PBEsol gives L10 FeNi (No. 123) a longitudinal sound velocity v<sub>l</sub> (polycrystalline) of 6.199 km s⁻¹, a transverse elastic wave velocity in the polycrystal of 3.384 km s⁻¹ and an elastic Debye temperature θ<sub>D</sub> of 509.0 K. When FeNi (alloy, Fm-3m) is measured, the Debye temperature is 419 K (from elastic constants, from low-temperature single-crystal elastic constants). PW91 gives rutile chromium dioxide (No. 136) (initially in the rutile phase) a density of states within about 0.2 eV of the Fermi energy of 0.212 states/eV per atom, a degree of spin polarisation around E<sub>F</sub> of 100 % and a maximum atom-resolved spin moment of 2.026 μB. PBE0@PBE gives a sheet of SSeW (+3% in-plane uniaxial strain perpendicular to the shortest lattice vector) a theoretical lowest direct bandgap of 2.735 eV. rSCAN gives CrF3 (R-3c) (spins alternating (10-10) planes) (remark: doubtful: it includes the strain energy of another functional's geometry) an energy difference ΔE relative to the ferromagnetically initialised solution of -4.35 meV per Cr atom.